Simulation summary

| compound | symmetry | system | theory | remark | result | measured |
|---|---|---|---|---|---|---|
| cubic NbRhCu4 | No. 216 | Hf_Nb defect, 1/4 substitution | MACE-MPA-0 (machine-learned potential) | - | ΔE_sub -1.21 eV | - |
| MgLaPdSi2 | I-4m2 | (100) surface, 12.5 Å film | TASK | doubtful | density of states within about 0.2 eV of the Fermi energy 0.279 states/eV per atom | - |
| cubic diyttrium carbide | No. 227 | (001) facet, film 5.1 angstroms in thickness | HSE06 hybrid DFT | doubtful | E_vac − E_CBM 2.70 eV | - |
| rhombohedral LaYS2 | No. 166 | (11-20) facet, film 7.9 angstroms in thickness | rev-vdW-DF2 | - | density of states within about 0.2 eV of the Fermi energy 0.738 states/eV per atom | - |
| 1T'-molybdenum ditelluride | - | two-dimensional (2D) nanosheet, 2-layer stack | HSE06+D3(BJ) | - | work function φ 4.67 eV | MoTe2 (1T' (monoclinic), P21/m): work function 4.5 eV (film, UPS) |
| trigonal FrK2F3 | No. 164 | - | PET-MAD-S 1.6 (machine-learned potential) | - | bulk modulus B 30 GPa | - |
| hexagonal magnesium sulphide | No. 186 | (10-10) facet, film 6.9 angstroms in thickness | DFT (PBEsol) | - | E_vac − E_CBM 3.84 eV | - |
| TaNbMo2S8 | Pmm2 | Bi substituting for Nb, 1 in 4 | rVV10 | - | ΔE_sub 4.39 eV | - |
| triclinic SrCl4 | No. 2 | - | PBEsol+D3(BJ) | doubtful | me* 1.80 m_0 | - |
| CaFe2Si2 | I4/mmm | - | r²SCAN+rVV10 | - | density of states within about 0.4 eV of the Fermi energy 0.508 states/eV per atom; spin polarization around the Fermi energy 13.22 %; max. atomic spin moment ms 2.265 μB | - |
| monoclinic SnPt3S8 | No. 10 | - | r2SCAN meta-GGA | doubtful: it includes the strain energy of another functional's geometry | formation energy from the elements -0.49 eV per atom | - |
| orthorhombic copper selenophosphate | No. 31 | C_Se defect (site 2 of 3), 1/16 substitution | MS-B86bl | doubtful: it includes the strain energy of another functional's geometry | ΔE_sub 2.43 eV | - |
| rhombohedral Zr6Mn7 | No. 166 | - | r2SCAN meta-GGA | - | cell volume per atom 15.6 A^3/atom | - |
| tetragonal YZrZn2 | No. 123 | (110) facet, film 9.6 angstroms in thickness | HSE06 hybrid DFT | doubtful: it includes the strain energy of another functional's geometry | surface formation energy 1.34 J/m^2 | - |
| rhombohedral Ti5Al2CN2 | No. 166 | - | DFT (PBEsol) | - | density of states within about 0.4 eV of the Fermi energy 0.432 states/eV per atom | - |
| orthorhombic La8IrRuZn6 | No. 65 | - | BLYP | - | density of states within about 0.4 eV of the Fermi energy 0.786 states/eV per atom | - |
| cubic perovskite thallium manganese chloride | - | - | r2SCAN meta-GGA | - | length of lattice vector a 5.003 Å | a = 5.02 Å (G0, cubic perovskite, 330 K) |
| orthorhombic Ba2Te2Se3S | No. 38 | - | PET-MAD-S 1.6 (machine-learned potential) | - | cell volume per atom 31.0 A^3/atom | - |
| MgZr4Zn | P4/mmm | (110) surface, 8.9 Å film | HSE06 hybrid DFT | doubtful: it includes the strain energy of another functional's geometry | surface formation energy 1.59 J/m^2 | - |
| trigonal ScAgSe2 | No. 164 | - | HSE06 hybrid DFT | - | calculated bandgap energy 1.54 eV | - |
| hexagonal CrPdAs | No. 189 | P_As defect (next to 6 Cr and 3 Pd), with 16.7% phosphorus | HSE06 hybrid DFT | - | density of states within about 0.4 eV of the Fermi energy 0.163 states/eV per atom; spin polarization around the Fermi energy 13.58 %; net spin magnetization integrated over the cell 19.15 μB; max. atomic spin moment ms 3.395 μB | - |
| η-Ti4Ni2O | - | N_O defect, 1/4 substitution | r2SCAN meta-GGA | - | density of states within about 0.4 eV of the Fermi energy 0.773 states/eV per atom; spin polarization around the Fermi energy 21.43 %; net spin magnetization integrated over the cell 10.3 μB; max. atomic spin moment ms 0.452 μB | - |
| tetragonal Mg2Zn3S5 | No. 119 | (100) facet, film 3.9 angstroms in thickness | r2SCAN meta-GGA | - | E_vac − E_CBM 3.06 eV | - |
| monoclinic Ca2Ni2Ga3 | No. 12 | (100) facet, film 13.4 angstroms in thickness | r2SCAN meta-GGA | - | density of states within about 0.2 eV of the Fermi energy 0.549 states/eV per atom | - |
| beta-digallium triselenide | No. 9 | Mo_Ga defect (site 1 of 2), 1/12 substitution | DFT (PBEsol) | - | net spin magnetization integrated over the cell 1 μB; max. atomic spin moment ms 0.578 μB | - |
| tetragonal CaZrV2O8 | No. 119 | (100) facet, film 7.0 angstroms in thickness | HSE06 hybrid DFT | - | calculated Eg (direct) 4.478 eV | - |
| orthorhombic barium magnesium fluoride | No. 36 | Cu_Mg defect, 1/4 substitution | r2SCAN meta-GGA | - | net spin magnetization integrated over the cell 1 μB; max. atomic spin moment ms 0.789 μB | - |
| rhombohedral Ni6AgS8 | No. 148 | Cl_S defect (next to 1 Ag and 3 Ni), 1/16 substitution | r2SCAN meta-GGA | - | length of lattice vector a 9.006 Å; c-axis lattice parameter 10.34 Å; average bond length at the dopant site (4 nearest neighbors) 2.436 Å; lattice volume change on a per-atom basis 0.476 % | - |
| 2H-SnS2 | P-3m1 | Pt substituting for Sn, 1 in 9 | HSE06+D3(BJ) | - | calculated largest spacing between adjacent energy levels near the Fermi level 2.437 eV; calculated E_LUMO − E_HOMO 2.437 eV | undoped SnS2 (hexagonal, P-3m1): band gap 2.3 eV |
| tetragonal Na2Pb25Se27 | No. 107 | intermediate pair configuration | r2SCAN meta-GGA | doubtful | defect pairing energy (negative when pairing is favourable) 0.485 eV | - |
| Hf4AlC2Te | P-6m2 | neutral Al-on-Hf antisite (site 1 of 2), 32-atom cell | MGGAC | - | density of states within about 0.4 eV of the Fermi energy 0.274 states/eV per atom | - |
| wurtzite InN | P63mc | (10-10) surface, 6.1 Å film | HSE06 hybrid DFT | - | valence band maximum below the vacuum level 5.73 eV | - |